First-principles data

Experiment gives ZnAs2 (P21/c) a volume of 23.29 Å³/atom (diffraction). According to PBE+D3, monoclinic zinc diarsenide has a cell volume per atom of 23.1 Å³ per atom.
As measured, V2Hf (Fd-3m) has a Poisson's ratio of 0.37 (300 K, ultrasonic), a C11 of 128 GPa (Laves C15, 200 K) and a C12 of 102 GPa (Laves C15, 200 K). At the rev-vdW-DF2 level, cubic Laves phase V₂Hf shows a G_iso of 3.03 GPa, a polycrystalline elastic modulus E of 9.03 GPa, a Poisson's ratio (polycrystalline average) of 0.490, a single-crystal elastic constant C11 of 158 GPa, a single-crystal elastic constant C12 of 149 GPa and a single-crystal elastic constant C13 of 149 GPa.
At the HSE06 level, TmNi2B2C (space group I4/mmm) shows a ΔHf of -0.50 eV atom⁻¹.
Measurements on AlMnCu2 (Fm-3m) find an ordered moment of 4 μB (Heusler, for Mn). According to r2SCAN0, AlMnCu₂ Heusler alloy (space group Fm-3m, no. 225) has a spin contribution to the Mn magnetic moment of 4.26 μ_B.
In experiments on Nb3Ge (Pm-3n), the longitudinal speed of sound is 5.78 km/s (300 K), the transverse speed of sound is 2.9 km/s (300 K) and the Debye temperature is 302 K. At the optB86b-vdW level, A15 niobium-germanium shows a longitudinal sound velocity of 5.54 km s⁻¹, a shear-wave speed of 2.68 km s⁻¹ and a Debye temperature TD of 349 K.
In experiments on ZnS (F-43m), the electronic permittivity is 5 (zincblende). According to HSE06, zincblende zinc sulphide (using the r²SCAN-relaxed structure) (remark: on the structure from r²SCAN) has a high-frequency dielectric constant ε∞ of 5.14.
When VBO3 (R-3c) is measured, the net moment is 0.362 μB/atom (from static magnetisation). According to r2SCAN+D3, calcite-type vanadium borate has a magnetic moment of 0.40 μB per atom.
Experiment gives KF (Fm-3m) a volume of 19.11 Å³/atom (diffraction). At the AM05 level, cubic potassium fluoride (space group Fm-3m, no. 225) shows a cell volume per atom of 19.4 Å³ per atom.
At the B3LYP level, szomolnokite (FeSO₄·H₂O) (remark: in its own antiferromagnetic order) shows a magnetic moment of 0.00 μB per atom.
When Ni3TeO6 (R3) is measured, the ordered moment is 1.93 μB (for Ni, 1.5 K, neutron powder diffraction). According to optB88-vdW, rhombohedral nickel orthotellurate (space group R3, no. 146) has a spin contribution to the Ni magnetic moment of 1.48 μ_B.
As measured, Be4Si2O9H2 (Cmc21) has a volume of 8.94 Å³/atom (diffraction). At the AM05 level, orthorhombic Be₄Si₂O₉H₂ (space group Cmc2₁, no. 36) shows a cell volume per atom of 9.1 Å³ per atom.
At the BLYP level, LaPdBi (space group F-43m) shows a K0 of 60 GPa.
Experiment gives V2O3 (R-3c) a C33 of 316 GPa (high-temperature metallic phase, 298 K) and a C44 of 80 GPa (trigonal, single crystal, 293 K, ultrasonic). At the HSE06+D3 level, corundum-type V2O3 (space group R-3c) shows a single-crystal elastic constant C33 of 366 GPa, a single-crystal elastic constant C44 of 103 GPa and a single-crystal elastic constant C66 of 101 GPa.
Measurements on AgInS2 (I-42d) find a band gap of 1.87 eV (300 K). According to an optimally tuned hybrid with spin-orbit coupling, chalcopyrite silver indium sulfide (space group I-42d, no. 122) (using the r²SCAN-relaxed structure) has a calculated bandgap energy of 1.77 eV.
According to PBE+D3, α-iron tetraphosphide has a ΔHf of -0.49 eV atom⁻¹.
At the G0W0 from r2SCAN level, monoclinic SmNaP₂S₆ (space group P2₁/c, no. 14) (using the r²SCAN-relaxed structure) (remark: 4f levels left out) shows a calculated minimum direct band gap of 4.54 eV.
Measurements on Cs2AgBiBr6 (Fm-3m) find a smallest direct gap of 2.5 eV (film, optical absorption). According to G0W0 from PBE, cubic cesium silver bismuth bromide (space group Fm-3m, no. 225) (using the r2SCAN-rVV10 relaxed structure) has a calculated minimum direct band gap of 3.63 eV.
According to PET-MAD (a learned potential that was trained on r2SCAN), at its own relaxed structure and not DFT's, CsCl-type PdLu (space group Pm-3m, no. 221) has a ΔHf of -0.95 eV atom⁻¹.
Measurements on ZnTe (F-43m) find a cohesive energy of 104.6 kcal/mol, or 2.268 eV per atom (atomization energy per formula unit). At the r2SCAN+rVV10 level, sphalerite zinc telluride shows a cohesive energy of 2.63 eV atom⁻¹.
At the B3LYP level, monoclinic Ga₂BaSi₂O₈ (space group C2/c, no. 15) shows a calculated bandgap energy of 6.14 eV.
At the r2SCAN level, tetragonal barium manganese arsenide (space group I4/mmm, no. 139) shows a cohesive energy of 3.84 eV atom⁻¹.
In experiments on CsH2PO4 (P21/m), a = 7.899, b = 6.325, c = 4.89 Å (200 K, experimental value quoted from Frazer et al., on the paper's own axes). At the revTPSS level, monoclinic cesium dihydrogen phosphate (space group P2₁/m, no. 11) shows an a-axis lattice constant of 4.988 Å, a unit-cell parameter b of 6.402 Å, a lattice constant c of 8.102 Å and a beta of 109.46 deg.
Experiment gives SrB4O7 (Pmn21) a = 10.706, b = 4.431, c = 4.237 Å (diffraction, on the paper's own axes). According to r2SCAN, orthorhombic strontium tetraborate (space group Pmn2₁, no. 31) has an a-axis lattice constant of 10.719 Å, a unit-cell parameter b of 4.429 Å and a lattice constant c of 4.238 Å.
According to PBEsol, orthorhombic PdZr (space group Cmcm, no. 63) has an a-axis lattice constant of 3.315 Å, a unit-cell parameter b of 10.296 Å and a lattice constant c of 4.336 Å.
In experiments on CdTmCsTe3 (Cmcm), the band gap is 2.01 eV (orthorhombic). At the LC-ωPBE level, orthorhombic CdTmCsTe₃ (space group Cmcm, no. 63) (using the r2SCAN-rVV10 relaxed structure) (remark: 4f levels left out) shows a calculated minimum direct band gap of 6.62 eV.
When LaAl2 (Fd-3m) is measured, the C11 is 144 GPa. At the r2SCAN0 level, cubic Laves phase LaAl2 (space group Fd-3m) shows a G_iso of 49.5 GPa, a polycrystalline elastic modulus E of 121 GPa, a Poisson's ratio (polycrystalline average) of 0.220, a single-crystal elastic constant C11 of 156 GPa, a single-crystal elastic constant C12 of 29.9 GPa and a single-crystal elastic constant C13 of 29.9 GPa.
At the LAK level, orthorhombic CdEuGeSe₄ (space group Ama2, no. 40) shows a ΔHf of -1.00 eV atom⁻¹.
When URu2Si2 (I4/mmm) is measured, a = 4.129, c = 9.575 Å (diffraction). According to r2SCAN+rVV10, URu2Si2 (space group I4/mmm) has an a-axis lattice constant of 4.153 Å and a lattice constant c of 9.520 Å.
At the BEEF-vdW, with its ensemble's spread level, hexagonal AlSc₂ (space group P6₃/mmc, no. 194) shows a ΔHf of -0.35 eV atom⁻¹.
At the rVV10 level, A15 Nb3Pb (space group Pm-3n) shows a magnetic moment of 0.00 μB per atom.
In the lab, Mn2CaO4 (Pbcm) shows a volume of 10.89 Å³/atom (293 K, diffraction). According to RPBE, orthorhombic Mn₂CaO₄ (space group Pbcm, no. 57) has a cell volume per atom of 12.0 Å³ per atom.
When Fe2TiO4 (ulvöspinel, Fd-3m) is measured, the saturation moment per atom is 0.029 μB (in a saturating field, approximate; weak net moment of a nominal antiferromagnet). According to revPBE, orthorhombic iron orthotitanate (space group Imma, no. 74) has a magnetic moment of 0.01 μB per atom.